{"compound": "Ca2O6ScTa", "space_group": "R-3, no. 148", "method": "LDA", "calculated bandgap [eV]": 3.64}
{"compound": "Mo2Se3Te5W2", "space_group": "Pm, no. 6", "method": "HSE06", "calculated bandgap [eV]": 1.13}
{"compound": "AgHSe", "space_group": "Aem2", "method": "mBEEF", "calculated bandgap [eV]": 1.45}
{"compound": "GaSiTe", "space_group": "C2/m, no. 12", "method": "HSE06", "calculated bandgap [eV]": 1.16}
{"compound": "w-boron nitride", "system": "ε = +2.4% along [1-100], all other strain components zero", "method": "HSE06", "calculated bandgap [eV]": 6.64, "expt.": "unstrained BN (phase not stated): band gap = 6.4 eV (300 K, indirect)"}
{"compound": "Mo2WSe6", "space_group": "Cm", "system": "at 1 GPa", "method": "HSE06+D3", "calculated bandgap [eV]": 1.42}
{"compound": "Rh5Pb", "space_group": "R32", "method": "HSE06", "calculated bandgap [eV]": 0.00}
{"compound": "B2Co4GeLa2Si", "space_group": "Amm2, no. 38", "method": "WC", "calculated bandgap [eV]": 0.00}
{"compound": "indium oxide", "space_group": "Pbcn, no. 60", "method": "sX-LDA", "calculated bandgap [eV]": 2.28, "expt.": "In2O3 (Ia-3): band gap = 2.8 eV (indirect)"}
{"compound": "Au2CeIn", "space_group": "Fm-3m, no. 225", "method": "HSE06", "calculated bandgap [eV]": 0.00}
{"compound": "chalcopyrite zinc germanium arsenide", "space_group": "I-42d, no. 122", "method": "DD-r2SCANH", "calculated bandgap [eV]": 0.89, "expt.": "band gap = 1.16 eV (chalcopyrite)"}
{"compound": "AsC2GaTa4", "space_group": "P-6m2, no. 187", "system": "with the lattice vectors of Ta4SnC2As", "method": "HSE06", "calculated bandgap [eV]": 0.00}
{"compound": "AuInMg2", "space_group": "P4/mmm, no. 123", "method": "optB88-vdW", "calculated bandgap [eV]": 0.00}
{"compound": "manganese disulfide", "space_group": "R-3m, no. 166", "system": "biaxially strained by +3.6% in the (0001) plane, cell otherwise fixed", "method": "HSE06", "calculated bandgap [eV]": 0.32, "expt.": "unstrained MnS2 (Pa-3): band gap = 2.0 eV (approximate value quoted from Zhou et al.)"}
{"compound": "As4Ga5Sb", "space_group": "I-4m2, no. 119", "method": "optB86b-vdW", "remark": "doubtful: the gap is so narrow that the bands may be crossed or inverted", "calculated bandgap [eV]": 0.06}
{"compound": "GePtSi3V3", "space_group": "P4mm, no. 99", "method": "HSE06", "calculated bandgap [eV]": 0.00}